First-principles data

ScS (scandium monosulfide) (P6₃/mmc)
functional: DFT-PBE
bulk elastic modulus: 98 GPa

NbNiSe₃ (P2₁/m)
functional: r2SCAN+rVV10
formation energy per atom: -0.72 eV atom⁻¹

Cu₈Rb₃Se₆ (C2/m)
functional: DFT-r2SCAN
total magnetic moment per atom: 0.00 μB per atom

Na₂Te₇ (R3̄)
functional: DFT-HSE06
theoretical band-gap energy: 0.68 eV

RuCrBa₂O₆ (R3̄m)
functional: DFT-r2SCAN
maximum local moment m_max: 2.13 μ_B
magnetisation μ0M: 0.00 T

AuTlTe₂ (P4/mbm)
functional: DFT-HSE06
theoretical lowest direct bandgap: 0.90 eV

BiTl₂Pd₃Y₃ (Amm2)
functional: DFT-r2SCAN
formation energy per atom: -0.78 eV atom⁻¹

Cd₂YbP₂ (P3̄m1), U: 7, valence: 2
functional: r2SCAN+U, with Yb²⁺ and U = 7 eV
uppermost filled 4f level position calculated with r2SCAN + Hubbard U: -1.3 eV

FeVO₄ (iron vanadate) (F4̄3m)
functional: r2SCAN+U
formation energy per atom: -2.01 eV atom⁻¹
measured: FeVO4 (P-1): formation enthalpy -277.72 kcal/mol (298 K)

SrSiN₂ (P2₁/c)
functional: DFT-PBE
volume per atom: 14.1 Å³/atom
measured: volume 13.71 Å³/atom (150 K, diffraction)

FeB₂O₃F₂ (Cmc2₁)
functional: r2SCAN+U
formation energy per atom: -2.58 eV atom⁻¹

scheelite-type lanthanum arsenate
functional: DFT-r2SCAN
theoretical band-gap energy: 4.95 eV

BaNaP (P6₃/mmc)
functional: r2SCAN+rVV10
formation energy per atom: -0.94 eV atom⁻¹

IrOsTi₂ (Fm3̄m), no spin
functional: DFT-r2SCAN
shear modulus G: 80 GPa
Young's modulus: 216 GPa

Lu3Ni3Al3H2 (P-62m)
functional: DFT-r2SCAN
total magnetic moment per atom: 0.00 μB per atom

CuLaF₆ (R3̄m)
functional: DFT-r2SCAN
volume per atom: 12.0 Å³/atom

ZnCN₂ (zinc cyanamide) (R3̄m)
functional: DFT-HSE06
theoretical lowest direct bandgap: 4.81 eV

beta-lithium nitride (P6₃/mmc)
functional: DFT-r2SCAN
theoretical lowest direct bandgap: 2.77 eV

TcCrF₈ (C2/c)
functional: DFT-r2SCAN
total magnetic moment per atom: 0.00 μB per atom

AlVO₄ (aluminum vanadate) (P3₁21)
functional: DFT-r2SCAN
ρ_calc: 2.54 g cm⁻³
cohesive energy of the solid: 6.10 eV atom⁻¹

Fe₂SiN₃ (Cmc2₁)
functional: DFT-r2SCAN
total magnetic moment per atom: 0.00 μB per atom

AuAsO₄ (C2/c)
functional: DFT-PBE
formation energy per atom: -0.72 eV atom⁻¹

CoTl₂O₃ (P2₁)
functional: r2SCAN+U
theoretical lowest direct bandgap: 1.17 eV

Y3V2N6 (I4/mmm)
functional: DFT-PBE
total magnetic moment per atom: 0.00 μB per atom

Ni₃Li₅O₈ (C2/m)
functional: DFT-r2SCAN
total magnetic moment per atom: 0.00 μB per atom

Ge₂RuI₆ (P2/m)
functional: r2SCAN+rVV10
ρ_calc: 5.36 g cm⁻³
energy relative to competing phases: 49 meV per atom
cohesive energy of the solid: 2.85 eV atom⁻¹

Au₃RbSe₂ (P6₃/mmc)
functional: PBEsol, harmonic
PBEsol frequency of the lowest zone-center optical mode (imaginary given as negative): 3 1/cm
highest Γ-point phonon frequency without LO-TO splitting (PBEsol): 254 1/cm
lowest cell-doubling zone-boundary phonon frequency from PBEsol (imaginary frequencies given as negative): -7 1/cm
most negative imaginary-mode wavenumber calculated with the PBEsol functional (0 if none): -8 1/cm
highest phonon frequency calculated with PBEsol: 254 1/cm

WNiLaNaO₆ (P2₁/m)
functional: r2SCAN+U
ΔV/V0 on Na insertion (V0 = volume of the Na-free host): 3.6 %
average open-circuit voltage (OCV) for full sodium removal: 4.09 V
avg. E_bind of Na in the lattice: 4.09 eV atom⁻¹
decomposition energy after full sodium extraction (negative if stable): 91 meV per atom
V_avg for complete Na removal: 4.09 V

CaI2 (P-3m1)
functional: DFT-PBE
ρ_calc: 3.47 g cm⁻³
energy relative to competing phases: -974 meV per atom
cohesive energy of the solid: 3.16 eV atom⁻¹
measured: density 3.956 g/cm³, cohesive energy 3.18 eV per atom (heats of formation)

inverse spinel cobalt ferrite (P4₁22), transition: Curie
functional: r2SCAN+U fit to orders
MFA Curie temperature from a fit to different magnetic orderings: 956 K
Curie-Weiss temperature from energy mapping: -919 K
spin-wave bandwidth (total-energy mapping method): 131 meV
spin-wave stiffness constant from a fit to the energies of magnetic configurations: 876 meV Å²
measured: CoFe2O4 (inverse spinel, Fd-3m): Curie-Weiss temperature 812 K

Co₃TbB₂ (P6/mmm)
functional: DFT-r2SCAN
formation energy per atom: -0.42 eV atom⁻¹

Ni3ZnC (Pm-3m)
functional: DFT-PBE
formation energy per atom: -0.06 eV atom⁻¹